When CrRh [Pmma] is calculated with WC, the mean density of states in a window of roughly ±0.2 eV centred on E_F is 1.021 states/eV per atom and the average band velocity magnitude at E_F is 3.452 10⁵ m/s.

When InAg2Sn4 [C2/m] (on the lattice of PdAg2Sn4) is calculated with hybrid DFT (HSE06), the mean density of states in a window of roughly ±0.2 eV centred on E_F is 0.364 states/eV per atom.

When BaMg2LaFe [P4/mmm] ((001) plane strained biaxially by +2%, remaining dimensions unchanged) is calculated with TM, the mean density of states in a window of roughly ±0.2 eV centred on E_F is 0.924 states/eV per atom, the E_strained − E_unstrained is 5.157 meV atom⁻¹ and the mean biaxial stress (tension positive) is 1.432 GPa.

When Ru3Ge [Fm-3m] is calculated with hybrid DFT (HSE06), the mean density of states in a window of roughly ±0.2 eV centred on E_F is 0.393 states/eV per atom, the electron spin polarization in an energy window around E_F is 72.30 % and the largest single-site spin moment (m_max) is 2.224 Bohr magnetons.

We ran DFT (PBEsol) on MnCo4Pd [P3m1] (remark: doubtful) and found that its mean density of states in a window of roughly ±0.2 eV centred on E_F is 1.136 states/eV per atom, its electron spin polarization in an energy window around E_F is -14.60 %, its largest single-site spin moment (m_max) is 1.674 Bohr magnetons, its MAE per atom (> 0 for easy axis) is 0.007 meV atom⁻¹, its MAE density (easy axis if positive) is 0.105 MJ/m³ and its orbital magnetic moment of the most magnetic element is 0.069 Bohr magnetons.

We ran DFT-LDA on CoAsS3 [C2/m] (in the unit cell of CoPS3) and found that its mean density of states in a window of roughly ±0.2 eV centred on E_F is 0.132 states/eV per atom.

We ran DFT (PBEsol) on BaAuSn3 [I4mm] (-3% biaxial strain in the (001) plane, other dimensions held) and found that its mean density of states in a window of roughly ±0.2 eV centred on E_F is 0.211 states/eV per atom, its E_strained − E_unstrained is 22.27 meV atom⁻¹ and its mean biaxial stress (tension positive) is -4.582 GPa.

As measured, CoPd3 (alloy, Fm-3m) has an ordered moment of 2 μB (for Co, neutron diffuse scattering). We ran MS0 on CoPd3 [Cmmm] (remark: doubtful: the cell isn't fully relaxed) and found that its mean density of states in a window of roughly ±0.2 eV centred on E_F is 1.166 states/eV per atom, its average band velocity magnitude at E_F is 2.795 10⁵ m/s, its electron spin polarization in an energy window around E_F is -69.96 % and its largest single-site spin moment (m_max) is 2.282 Bohr magnetons.

When L12 PdCu3 is calculated with DFT-LDA, the mean density of states in a window of roughly ±0.2 eV centred on E_F is 0.392 states/eV per atom and the average band velocity magnitude at E_F is 6.799 10⁵ m/s.

We ran DFT-LDA on CrFI2 [Immm] and found that its mean density of states in a window of roughly ±0.2 eV centred on E_F is 0.227 states/eV per atom, its average band velocity magnitude at E_F is 2.085 10⁵ m/s, its electron spin polarization in an energy window around E_F is 99.92 % and its largest single-site spin moment (m_max) is 2.789 Bohr magnetons.

We ran vdW-DF on Ti2ZnN [P6_3/mmc] (+1.12% [0001]/[11-20] shear strain) and found that its mean density of states in a window of roughly ±0.2 eV centred on E_F is 0.591 states/eV per atom, its E_strained − E_unstrained is 0.490 meV atom⁻¹ and its shearing stress (τ) is 0.997 GPa.

When AuAgBr5 [C2/m] ((100) in-plane biaxial strain of -0.8%) is calculated with rev-vdW-DF2, the mean density of states in a window of roughly ±0.2 eV centred on E_F is 0.386 states/eV per atom, the E_strained − E_unstrained is 0.683 meV atom⁻¹ and the mean biaxial stress (tension positive) is -0.419 GPa.

We ran DFT-LDA on Pd2AgCu2In [P-6m2] and found that its mean density of states in a window of roughly ±0.2 eV centred on E_F is 0.350 states/eV per atom.

We ran DFT (PBEsol) on CuS [F-43m] and found that its mean density of states in a window of roughly ±0.2 eV centred on E_F is 0.788 states/eV per atom, its average band velocity magnitude at E_F is 5.119 10⁵ m/s and its relative energy vs. the C2/m polymorph is -64.95 meV atom⁻¹.

We ran DFT (r2SCAN) on Sc6In2N [Fm-3m] and found that its mean density of states in a window of roughly ±0.2 eV centred on E_F is 0.991 states/eV per atom, its G_VRH is 51.27 GPa, its polycrystalline Young's modulus (Hill) is 126.9 GPa, its elastic modulus C11 is 126.9 GPa, its elastic modulus C12 is 57.23 GPa and its elastic modulus C44 is 66.42 GPa.

We ran DFT-LDA on IrRhSn4 [P4/mmm] and found that its mean density of states in a window of roughly ±0.2 eV centred on E_F is 0.413 states/eV per atom.

When Ta2PdNi3Al2 [P3m1] (in the unit cell of Zr2PdNi3Al2) is calculated with DFT (r2SCAN) (remark: doubtful: the average over energy may be far from the value at the Fermi level itself, and can even change the other way), the mean density of states in a window of roughly ±0.2 eV centred on E_F is 0.591 states/eV per atom.

We ran WC on In2SnP [P63/mmc] and found that its mean density of states in a window of roughly ±0.2 eV centred on E_F is 0.399 states/eV per atom.

When CrIr3Ru2 [Amm2] ([010] axis strained uniaxially by -1.5%) is calculated with rSCAN, the mean density of states in a window of roughly ±0.2 eV centred on E_F is 0.742 states/eV per atom.

When TiIrGe [P-62m] is calculated with hybrid DFT (HSE06), the mean density of states in a window of roughly ±0.2 eV centred on E_F is 0.396 states/eV per atom, the G_VRH is 99.87 GPa, the polycrystalline Young's modulus (Hill) is 260.7 GPa, the relative energy vs. the Pnma polymorph is 0.95 meV atom⁻¹, the Poisson's ratio ν_H in the Hill approximation is 0.305 and the polycrystalline longitudinal sound velocity is 5.571 km s⁻¹.

We ran LDA (VWN) on AuAgPd2In [R3m] (in the unit cell of AuAgCu2In) and found that its mean density of states in a window of roughly ±0.2 eV centred on E_F is 0.388 states/eV per atom.

We ran DFT (r2SCAN) on Ba2InSnP [P2_1/m] (in the unit cell of Ba2GaSnP) and found that its mean density of states in a window of roughly ±0.2 eV centred on E_F is 0.120 states/eV per atom.

When MoReS4 [P-6m2] (under 1.5 GPa pressure) is calculated with rev-vdW-DF2, the mean density of states in a window of roughly ±0.2 eV centred on E_F is 0.585 states/eV per atom and the largest single-site spin moment (m_max) is 0.000 Bohr magnetons.

We ran hybrid DFT (HSE06) on Zn4Pd2GaAl [P-6m2] and found that its mean density of states in a window of roughly ±0.2 eV centred on E_F is 0.189 states/eV per atom.

When LaPtAu2 [C2/c] (under 3 GPa pressure) is calculated with hybrid DFT (HSE06), the mean density of states in a window of roughly ±0.2 eV centred on E_F is 0.306 states/eV per atom.

We ran WC on Zn3Lu4Ga [P4/mmm] (in the unit cell of Mg3Lu4Ga) and found that its mean density of states in a window of roughly ±0.2 eV centred on E_F is 0.706 states/eV per atom.

When Nb2MoRu [P4/mmm] is calculated with DFT (PBEsol), the mean density of states in a window of roughly ±0.2 eV centred on E_F is 0.487 states/eV per atom.

When IrRu5 [Cmmm] (under 9 GPa pressure) is calculated with DFT (PBEsol), the mean density of states in a window of roughly ±0.2 eV centred on E_F is 0.936 states/eV per atom.

When FeCo8 [I4/mmm] ([100] axis strained uniaxially by +2%) is calculated with r²SCAN-L, the mean density of states in a window of roughly ±0.2 eV centred on E_F is 0.948 states/eV per atom, the electron spin polarization in an energy window around E_F is -71.62 % and the largest single-site spin moment (m_max) is 2.656 Bohr magnetons.

We ran TASK on Mn2CoPb3 [Cmmm] (in the unit cell of Mn2CoSn3) and found that its mean density of states in a window of roughly ±0.2 eV centred on E_F is 0.477 states/eV per atom, its electron spin polarization in an energy window around E_F is -21.51 % and its largest single-site spin moment (m_max) is 3.572 Bohr magnetons.

We ran optPBE-vdW on Mg5La [P4/mmm] and found that its mean density of states in a window of roughly ±0.2 eV centred on E_F is 0.531 states/eV per atom.

When Ru4IrCoSi2 [P-4m2] (in the unit cell of Fe4IrCoSi2) is calculated with DFT-LDA, the mean density of states in a window of roughly ±0.2 eV centred on E_F is 1.504 states/eV per atom, the electron spin polarization in an energy window around E_F is -27.60 % and the largest single-site spin moment (m_max) is 0.967 Bohr magnetons.